Calculated properties

Task: estimate the DFT (PBE) result for NbO2 [No. 141] ((001) plane strained biaxially by -1.5%).
Answer: electronic density of states near the Fermi level (within about 0.2 eV) 0.236 states/eV per atom, strain energy 12.22 meV/atom and mean in-plane stress (negative in compression) -11.09 GPa

Task: estimate the PBE0@PBE result for wurtzite MgTe ((0001) plane strained biaxially by -2.4%).
Answer: calculated bandgap 3.9 eV
As measured, unstrained MgTe (β, wurtzite, P63mc) has a band gap of 3.49 eV (direct).

Task: estimate the r2SCAN meta-GGA result for Hf2SiN4 [No. 227].
Answer: polycrystalline longitudinal sound velocity 7.196 km s⁻¹, speed of sound (shear waves, polycrystal) 4.213 km s⁻¹ and θ_D from the mean sound velocity 617.0 K

Task: estimate the DFT (PBEsol) result for Sr2HfSnO6 [P4/m] (remark: doubtful).
Answer: effective mass of electrons 0.46 m_0

Q: What does GFN1-xTB (tight binding) give for Bi3Se4 [No. 166] (under uniaxial strain of +1.6% in the [11-20] direction)?
A: The cell volume per atom is 26 Å³/atom.
Measurements on unstrained Bi3Se4 (R-3m) find a volume of 29.67 Å³/atom (diffraction).

Task: estimate the PBEsol+D3(BJ) result for In3AlN4 [Pm] (-3% biaxial strain in the (001) plane).
Answer: harmonic mean of the directional hole effective masses 0.213 m_0

Q: What does PET-OMat-S (machine-learned potential) give for LiZnPO4 [I-4]?
A: The lowest zone-centre optic mode frequency (negative when imaginary) is 167.7 cm-1.

Task: estimate the r2SCAN meta-GGA result for Nb2LiKO6 [No. 5] (remark: doubtful).
Answer: effective mass of electrons 2.87 m_0

Task: estimate the DFT-LDA result for Mo6NiRh [Pm-3].
Answer: electronic density of states near the Fermi level (within about 0.2 eV) 1.250 states/eV per atom

Q: What does vdW-DF-C09 give for FeMnNb2 [No. 123]?
A: The net magnetization is 0.2 μB per atom.

Q: What does PW91 give for AlScN2 [No. 123] ((100) plane strained biaxially by +3%)?
A: The harmonic mean of the directional hole effective masses is 0.268 m_0, the strain energy is 27.16 meV/atom and the mean in-plane stress (negative in compression) is 13.86 GPa.

Q: What does DFT (PBEsol) give for AlTa5SiC3 [No. 160]?
A: The cell volume per atom is 13 Å³/atom.

Task: estimate the AM05 result for Al3PAsSb [No. 156].
Answer: calculated direct band gap 0.694 eV

Q: What does PET-MAD-S 1.6 (machine-learned potential) give for Ni2AgSn [Fm-3m] (+1.5% uniaxial strain along [111])?
A: The cell volume per atom is 15 Å³/atom.

Q: What does CHGNet 0.3.0 (machine-learned potential) give for Si3GeO8 [No. 148] ((0001) plane strained biaxially by +3%)?
A: The strain energy is 14.18 meV/atom and the mean in-plane stress (negative in compression) is 7.885 GPa.

Q: What does PBE+U give for TaNi3Li2O8 [No. 166]?
A: The length of lattice vector a is 5.920 Å and the c-axis length is 14.67 Å.

Q: What does LAK give for Ge2SiN4 [No. 122] (remark: doubtful)?
A: The harmonic mean of the directional hole effective masses is 1.570 m_0.

Q: What does DFT (PBEsol) give for CuPt-ordered GaInSb2 [No. 160]?
A: The D_calc is 5.622 g/cc, the average nearest-neighbor distance is 2.695 Å, the length of lattice vector a is 4.467 Å, the c-axis length is 21.95 Å and the mean distance d_avg of the 4 nearest atoms from the Sb site is 2.740 Å.

Q: What does DFT (PBEsol) give for Zr2CaBaO6 [No. 123]?
A: The bulk modulus is 163 GPa.

Task: estimate the r2SCAN meta-GGA result for Sn2GeSi5 [No. 35] (remark: doubtful).
Answer: effective mass of electrons 0.13 m_0

Task: estimate the HSEsol result for rock-salt AlN.
Answer: calculated bandgap 6.0 eV
Measurements on AlN (phase not stated) find a band gap of 6.2 eV (extrapolated to 0 K, Varshni fit).

Task: estimate the PET-OMat-S (machine-learned potential) result for Ba3AsPO8 [No. 160] (under uniaxial strain of +4.5% in the [0001] direction).
Answer: strain energy 8.959 meV/atom and uniaxial stress σ (positive in tension) 3.725 GPa

Q: What does HSE06 hybrid DFT give for an atomically thin sheet of CoBr2?
A: The EA is 3.8 eV.

Q: What does DFT (PBEsol) give for purple plague (Al2Au) (+1.5% axial strain along [001] at fixed cross-section)?
A: The electronic density of states near the Fermi level (within about 0.2 eV) is 0.306 states/eV per atom, the average band velocity magnitude at E_F is 10.82 10⁵ m/s, the strain energy is 1.882 meV/atom and the uniaxial stress σ (positive in tension) is 2.207 GPa.

Q: What does DFT (PBEsol) give for SrAl2ZrO6 [R32] (at 8 GPa) (remark: doubtful)?
A: The effective mass of electrons is 1.40 m_0.

Task: estimate the PET-MAD-S 1.6 (machine-learned potential) result for K2PbSnH6 [P4/mmm].
Answer: second-order elastic constant C44 7.86 GPa, Poisson's ratio (Hill) 0.269, polycrystalline longitudinal sound velocity 3.358 km s⁻¹, speed of sound (shear waves, polycrystal) 1.888 km s⁻¹ and θ_D from the mean sound velocity 241.9 K

Task: estimate the Tersoff (force field) result for 4H-Ge [P63/mmc] (-1% biaxial strain in the (0001) plane).
Answer: lowest zone-centre optic mode frequency (negative when imaginary) 76.71 cm-1

Q: What does DFT (PBE) give for Sn3GeSi [No. 160] ((0001) plane strained biaxially by -3%)?
A: The strain along the (0001) plane normal is 1.865 %.

Task: estimate the GW (G0W0 from PBEsol) result for AlGaN2 [No. 156] (same cell size and shape as InAlN2).
Answer: calculated bandgap 2.8 eV

Q: What does DFT (PBEsol) give for alpha-GeTe [R3m] (at 3 GPa)?
A: The lowest zone-centre optic mode frequency (negative when imaginary) is 69.26 cm-1.

Q: What does DFT (PBE) give for ZnTe [No. 216]?
A: The cell volume per atom is 29 Å³/atom.
In experiments on it, the volume is 28.22 Å³/atom (diffraction).

Task: estimate the DFT (PBEsol) result for Al2GaIn3N6 [No. 156] ((11-20) plane strained biaxially by +1.2%).
Answer: calculated bandgap 0.4 eV